Simulation summary

| crystal | symmetry | case | theory | result | measured |
|---|---|---|---|---|---|
| C6H3I2NSe3 | P-1 | +3% uniaxial strain along [010] | r2SCAN+D3(BJ)-ATM | theoretical lowest direct bandgap 0.541 eV | - |
| C6H6N2O2Te | P-1 | - | MACE-MPA-0+D3(BJ) (machine-learned potential) | bulk modulus B0 17 GPa | - |
| Hg7Se5Te2 | R3m | -0.75% biaxial strain in the (0001) plane | Stillinger-Weber (force field) | volume per atom 29.4 A^3/atom | - |
| Cu2CdSiS2Se2 | Fmm2 | - | r2SCAN | volume per atom 20.7 A^3/atom | - |
| PbSnSeTe | Amm2 | - | HSE06 | theoretical lowest direct bandgap 0.751 eV | - |
| BeHg2SeTe2 | Imm2 | - | HSE06 | density 7.274 g/cm^3; average nearest-neighbour interatomic distance 2.500 Å; lattice constant a 4.245 Å; unit-cell edge length b 12.98 Å; lattice parameter c 6.166 Å; Hg-site bond length averaged over the 4 nearest neighbours 2.779 Å | - |
| MoWSi4 | P4/nmm | -1% biaxial strain in the (001) plane | SevenNet-l3i5 (machine-learned potential) | strain energy Es 4.043 meV/atom; mean biaxial stress (tension positive) -4.844 GPa | - |
| Sc6S2OSe6 | Imm2 | - | SevenNet-0 (machine-learned potential) | Voigt–Reuss–Hill shear modulus 8.31 GPa; Hill-averaged Young's modulus 20.94 GPa; Poisson's ratio νH in the Hill approximation 0.259; longitudinal wave velocity of the polycrystalline aggregate 3.018 km/s; isotropic aggregate VS 1.720 km/s; θD from the mean sound velocity 178.4 K | - |
| antiperovskite Sc3InN | Pm-3m | at 4.5 GPa | HSE06 | volume per atom 17.0 A^3/atom | Sc3InN (Pm-3m) at ambient pressure: volume = 17.60 Å³/atom (diffraction) |
| NbCoGe | Pnma | - | PBEsol | E_f -0.55 eV per atom | - |
| Ag4Y3SbO4S4 | I4mm | - | r2SCAN | conduction-band effective mass 0.55 m0 | - |
| Nb2Pt3 | I4/mmm | - | r2SCAN | density 16.01 g/cm^3; average nearest-neighbour interatomic distance 2.793 Å; lattice constant a 2.805 Å; lattice parameter c 20.32 Å; Nb-site bond length averaged over the 12 nearest neighbours 2.816 Å | - |